First-principles data

## orthorhombic Cu4Pd [No. 71]
EAM (force field) results
remark: without LO-TO splitting
ω_max(Γ): 250 cm^-1

## orthorhombic Co2Pd2Pt3 [No. 44]
PET-OMat-S (machine-learned potential) results
remark: without LO-TO splitting
ω_max(Γ): 198 cm^-1

## tetragonal PdPt5Ti4 [No. 123]
PET-MAD-S 1.6 (machine-learned potential) results
remark: without LO-TO splitting
ω_max(Γ): 295 cm^-1

## tetragonal AsIn3N2 [No. 119]
PBEsol results
remark: without LO-TO splitting
ω_max(Γ): 476 cm^-1

## Co3Ni [P4/mmm]
LDA results
remark: without LO-TO splitting
ω_max(Γ): 273 cm^-1

## tetragonal Ag2Pt5Zr [No. 139]
SevenNet-l3i5 (machine-learned potential) results
remark: without LO-TO splitting
ω_max(Γ): 198 cm^-1

## monoclinic C5H11NO2 [No. 14]
r2SCAN+D3(BJ) results
remark: without LO-TO splitting
ω_max(Γ): 3575 cm^-1

## monoclinic C4H10N2S4 [No. 14], under an applied pressure of 6 GPa
r2SCAN+D3(BJ) results
remark: without LO-TO splitting
ω_max(Γ): 3413 cm^-1

## γ-GeMg2O4, at the lattice parameters of Mg2SiO4
PBEsol results
remark: without LO-TO splitting
ω_max(Γ): 811 cm^-1
expt.: unstrained GeMg2O4 (Fd-3m): highest zone-centre phonon 777 cm⁻¹ (powder, Raman)

## triclinic CH7F5N6O2S [No. 2], under an applied pressure of 2 GPa
rVV10 results
remark: without LO-TO splitting
ω_max(Γ): 3571 cm^-1

## monoclinic CLa2Mn2Si2 [No. 12]
PET-OMat-S (machine-learned potential) results
remark: without LO-TO splitting
ω_max(Γ): 745 cm^-1

## tetragonal FeIr3Zr4 [No. 139]
r²SCAN results
remark: without LO-TO splitting
ω_max(Γ): 257 cm^-1

## trigonal AlCoNi [No. 156]
r²SCAN results
remark: doubtful; without LO-TO splitting
ω_max(Γ): 373 cm^-1

## orthorhombic Pb3Pd2Zr [No. 42]
PBEsol results
remark: without LO-TO splitting
ω_max(Γ): 164 cm^-1

## tetragonal Au2CaMg2 [No. 139]
MACE-MPA-0 (machine-learned potential) results
remark: without LO-TO splitting
ω_max(Γ): 273 cm^-1

## tetragonal Al2Hg2Y [No. 139]
PET-MAD-S 1.6 (machine-learned potential) results
remark: without LO-TO splitting
ω_max(Γ): 273 cm^-1